Calculations on Pb<sub>Te</sub> (site 3 of 3) in α-arsenic telluride (space group #12) (site fraction 1/18) with r2SCAN+rVV10 yield a computed widest gap in the density of states around E<sub>F</sub> of 0.442 eV and a computed E<sub>LUMO</sub> − E<sub>HOMO</sub> of 0.442 eV. As measured, undoped As2Te3 (C2/m) has a band gap of 1.0 eV (298 K). Calculations on RbKAuSb (space group P21/m) with DFT-HSE06 yield a computed widest gap in the density of states around E<sub>F</sub> of 1.434 eV and a computed E<sub>LUMO</sub> − E<sub>HOMO</sub> of 1.434 eV. Calculations on Cl<sub>O</sub> (next to 1 Nb) in Mg<sub>3</sub>Nb<sub>2</sub>O<sub>8</sub> (space group #12) (site fraction 1/16) with DFT-r2SCAN yield a computed widest gap in the density of states around E<sub>F</sub> of 3.724 eV and a computed E<sub>LUMO</sub> − E<sub>HOMO</sub> of 0.351 eV. With DFT-PBEsol, we obtain for Cl<sub>Te</sub> in zinc blende magnesium telluride (site fraction 1/16) a computed widest gap in the density of states around E<sub>F</sub> of 2.007 eV and a computed E<sub>LUMO</sub> − E<sub>HOMO</sub> of 0.000 eV. Experiment gives undoped MgTe (F-43m) a band gap of 3.5 eV (quoted in the Experimental column of Table 1).